Simulation summary

Task: estimate the r²SCAN+D4 result for B2H2S3 (space group P-1).
Answer: formation energy -0.30 eV/atom

Task: estimate the PBE result for Ga3Pt5 (space group Cmmm).
Answer: bulk modulus 189 GPa

Q: What does r²SCAN give for Ag6KF3 (space group R-3m)?
A: The formation energy is -1.04 eV/atom.

Q: What does HSE06 give for MnCuF4 (space group P21/c)?
A: The computed least direct gap is 3.20 eV and the density is 4.29 g/cm³.

Task: estimate the PBEsol+U+V result for MnBeSiO4 (space group I-4) (element: Mn).
Answer: mean U by linear response 6.33 eV, mean V to the ligands by linear response 0.99 eV and d share of the valence-band top by PBEsol+U+V 24 %

Q: What does r²SCAN+U give for KNiO2 (space group C2/m)?
A: The computed least direct gap is 2.01 eV.

Q: What does r²SCAN+rVV10 give for Nb3Sb2Te5 (space group I-43m)?
A: The magnetic moment is 0.00 μB/atom.

Task: estimate the r²SCAN result for MgCoSe2 (space group P-4m2).
Answer: volume 23.8 Å³/atom

Q: What does PBE give for Ni8Y (space group I4/mmm)?
A: The formation energy is -0.03 eV/atom.

Task: estimate the r²SCAN result for HfBa2Se4 (space group I4/mmm).
Answer: bulk modulus 52 GPa

Q: What does r²SCAN give for PtSr2GeO6 (space group Fm-3m)?
A: The formation energy is -2.00 eV/atom.

Experiment gives CsCdCl3 (P63/mmc) an optical gap of 4.75 eV (optical absorption).
Task: estimate the DD-r²SCANH with spin-orbit coupling result for cesium cadmium chloride (CsCdCl3) (space group P4/mmm).
Answer: computed band gap 5.86 eV

Task: estimate the r²SCAN+rVV10 result for BiThLa (space group I4/mmm).
Answer: formation energy -0.79 eV/atom

In the lab, Ba(OH)2 (phase not stated) shows a density of 4.5 g/cm³ (powder, relative density).
Task: estimate the r²SCAN+rVV10 result for barium hydroxide (Ba(OH)2) (space group P21).
Answer: density 4.73 g/cm³ and cohesive energy 4.48 eV/atom

Q: What does the learned potential PET-MAD, at its own relaxed structure and not DFT's give for ordered Cs0.5Rb0.25Li0.25F (space group Pmc21)?
A: The volume in a learned potential, at its own relaxed structure is 22.36 Å³ per atom, the formation energy in a learned potential, at its own relaxed structures is -2.908 eV per atom and the energy above rivals in a learned potential, at its own relaxed structures is 52 meV per atom.

Q: What does r²SCAN give for KAlC2O6 (space group R-3)?
A: The density is 2.71 g/cm³, the energy above competing phases is -78 meV/atom and the cohesive energy is 5.76 eV/atom.